Calculations on B2NAs (#115) (-0.5% biaxial strain parallel to (110)) with GFN1-xTB (tight binding) yield a volume per atom of 9.5 A^3/atom.

Calculations on FePtErGe2 (#11) with PBE yield a volume per atom of 17.4 A^3/atom.

Calculations on antiperovskite InSc3N with WC yield a volume per atom of 17.2 A^3/atom. In the lab, InSc3N (Pm-3m) shows a volume of 17.60 Å³/atom (diffraction).

Calculations on MoWN2 (#156) (ordering with P3m1 symmetry, 12% of pairs unlike) with rev-vdW-DF2 yield a volume per atom of 10.1 A^3/atom.

Calculations on In4NPAs2 (#8) with PBE yield a volume per atom of 24.9 A^3/atom.

Calculations on Al6P5As (#6) with PET-OMAD-S (machine-learned potential) yield a volume per atom of 20.8 A^3/atom.

Calculations on Ga2SeS (#186) (+0.75% biaxial strain parallel to (0001)) with MACE-MPA-0+D3(BJ) (machine-learned potential) yield a volume per atom of 23.9 A^3/atom.

Calculations on ZrV9 (#187) with PBEsol yield a volume per atom of 14.1 A^3/atom.